Compound & Space group & expt. & Functional & Remark & Result \\
\hline
MgBeSe$_{2}$ (magnesium beryllium selenide) & P-4m2 & - & PBEsol & doubtful: the cell and its end members may not have kept one structure & energy of mixing ΔE$_{mix}$ (reference states: MgSe and BeSe, both in space group F-43m) 71.60 meV per atom \\
potassium hexabromotellurate & I4/m & K2TeBr6 (Fm-3m): volume 34.47 Å³/atom (diffraction) & r2SCAN & - & V/N 34.3 Å³ per atom \\
Cu$_{2}$AgAlS$_{4}$ (copper silver aluminum sulfide) & I-42m & - & PBEsol & - & electronic density of states near the Fermi level (within about 0.2 eV) 0.722 states/eV per atom; G$_{Hill}$ 15.44 GPa; Hill Young's modulus E$_{H}$ 43.70 GPa; second-order elastic constant C$_{11}$ 95.19 GPa; second-order elastic constant C$_{12}$ 85.40 GPa; second-order elastic constant C$_{13}$ 77.56 GPa \\
BaMg$_{3}$SnN$_{4}$ (barium magnesium tin nitride) & Cm & - & PET-OMat-S (machine-learned potential) & - & formation energy -0.60 eV per atom \\